optB88-vdW gives a neutral Cu-on-Ag antisite (Cu(Ag)) in Ta₂AgCu₃ (space group P3m1, no. 156) (24 atoms/cell) an average DOS within approximately ±0.4 eV of the Fermi level of 0.570 states/eV per atom.
PET-OMAD-S (machine-learned potential) predicts that the (11-20) surface of AuInSe2 (space group R3m) (8.6 Å film) has a surface energy σ of 0.1 J/m^2.
DFT (PBE) gives a sheet of Mo4Se7S (remark: doubtful) an electron affinity χ of 3.7 eV.
As measured, PtSb (P63/mmc) has a volume of 20.20 Å³/atom (diffraction). DFT (PBE) gives NiAs-type PtSb (space group P63/mmc) an atomic volume of 21 Å3/atom.